Calculated properties

formula & space group & case & experiment & functional & remark & result \\
\hline
(100)-oriented LaAuGaAl2 surface & Imm2, No. 44 & d_slab = 8.6 Å & - & hybrid DFT (HSE06) & doubtful: it includes the strain energy of another functional's geometry & E_surf 1.24 J m⁻² \\
Fe2Co5Si & Pbam & (100) surface, 7.2 Å film & - & DFT (r2SCAN) & - & total magnetic moment per atom 1.81 μ_B/atom \\
Pt4S4Se3Te & P3m1, No. 156 & neutral H interstitial (H_{i}), 36-site supercell & - & rVV10 & - & near-Fermi-level density of states (DOS, window half-width ≈ 0.4 eV) 0.292 states/eV per atom \\
Hf3S2Se2Te2 & C2, No. 5 & two-dimensional structure, number of layers: 1 & - & r2SCAN+D3(BJ) & - & ionization potential (IP) 5.63 eV \\
(11-20)-oriented AcScTeO6 surface & P312, No. 149 & d_slab = 10.7 Å & - & r2SCAN+rVV10 & - & E_surf 1.46 J m⁻² \\
Zr2RuGa8 & P4/mmm, No. 123 & Cd dopant on a Ga site (Cd_{Ga}) (site 2 of 3), on 1 of 32 sublattice sites & - & hybrid DFT (HSE06) & doubtful: it includes the strain energy of another functional's geometry & energy of substitution 0.23 eV \\
(010)-oriented RaAg2SnS4 surface & I222, No. 23 & d_slab = 14.5 Å & - & SCAN & - & electron affinity (EA) 4.18 eV \\
CaYPd4Al2 & P-6m2 & (11-20) surface, 10.8 Å film & - & mBEEF & - & electron work function 3.87 eV \\
La3Rh2In3 & P-62m, No. 189 & - & - & PET-OMat-S (machine-learned potential) & - & elastic stiffness constant C44 24.73 GPa; νH 0.383; speed of sound (longitudinal, polycrystalline) 3.248 km/s; aggregate shear-wave velocity VS 1.417 km/s; Debye temperature from elastic constants 160.7 K \\
(110)-oriented ordered Ga0.7Al0.3 surface & C2/m, No. 12 & d_slab = 15.3 Å & - & DFT (r2SCAN) & - & average nearest-neighbour interatomic distance 2.742 Å; z_max − z_min of the slab's atomic positions 14.38 Å; shortest interatomic distance 2.663 Å \\
YGa6 & P4/nbm & - & - & DFT (r2SCAN) & - & near-Fermi-level density of states (DOS, window half-width ≈ 0.4 eV) 0.183 states/eV per atom \\
Mn3Sn & P6_3/mmc, No. 194 & - & ordered moment 3 μB (for Mn, by neutron diffraction) & DFT (PBEsol) & - & near-Fermi-level density of states (DOS, window half-width ≈ 0.4 eV) 1.247 states/eV per atom; spin polarization P close to the Fermi level 31.64 %; largest local magnetic moment (spin contribution) 1.605 μB \\